Computed values

| crystal | space group | system | experiment | functional | calculated direct band gap [eV] |
|---|---|---|---|---|---|
| YSc<sub>2</sub>AlN<sub>4</sub> | R-3m, #166 | -0.8% equibiaxial strain in (10-10) | - | M06-SX | 2.623 |
| GaAl<sub>3</sub>N<sub>4</sub> | R-3m, #166 | -1% equibiaxial strain in (0001) | Al0.75Ga0.25N (alloy, wurtzite, P63mc): band gap = 5.25 eV (film, 300 K, deep-UV photoluminescence) | optB86b-vdW | 4.024 |
| InGaZnO<sub>4</sub> | R3m, #160 | +2% equibiaxial strain in (0001) | unstrained InGaZnO4 (R-3m): band gap = 3.5 eV (single crystal) | RS-DDH | 3.361 |
| cristobalite-type GeO<sub>2</sub> | P4<sub>1</sub>2<sub>1</sub>2, #92 | +3% (110) biaxial strain, out-of-plane dimension fixed | unstrained GeO2 (rutile, P42/mnm): band gap = 4.68 eV | r2SCAN+D3(BJ)-ATM | 4.195 |
| Al3PSb2 | P3m1 | +0.8% uniaxial strain along [0001] | - | LC-ωPBE | 5.441 |
| Ge<sub>5</sub>Si | P2<sub>1</sub>, #4 | - | - | hybrid DFT (HSE06) | 1.117 |
| Al<sub>7</sub>As<sub>5</sub>Sb<sub>2</sub> | R3m, #160 | - | - | hybrid DFT (HSE06) | 1.463 |
| Cd<sub>4</sub>Zn<sub>3</sub>S<sub>6</sub>Se | R3m, #160 | - | - | hybrid DFT (HSE06) | 1.717 |
| In<sub>2</sub>GaAlP<sub>4</sub> | R3m, #160 | - | - | WC | 0.833 |
| Ba<sub>4</sub>Hf<sub>3</sub>O<sub>10</sub> | I4/mmm, #139 | at a pressure of 2 GPa | - | DFT (r2SCAN) | 4.279 |
| Ca<sub>2</sub>NF | I4<sub>1</sub>/amd, #141 | - | - | MS0 | 2.388 |
| In<sub>2</sub>AlN<sub>3</sub> | P3m1, #156 | -3% equibiaxial strain in (0001) | - | M06-HF | 7.547 |
| trigonal Se | P3<sub>1</sub>21, #152 | +1.5% equibiaxial strain in (0001) | unstrained Se (P3221): smallest direct gap = 1.95 eV (at an unstated temperature) | HSE06+D3(BJ) | 1.975 |
| InGa3P4 | Pm | - | - | evGW0@r2SCAN | 2.067 |
| beta-BaZrF<sub>6</sub> | - | - | - | mBEEF | 7.254 |
| YGaO<sub>3</sub> | R32, #155 | - | - | DD-RSH-CAM+SOC | 6.450 |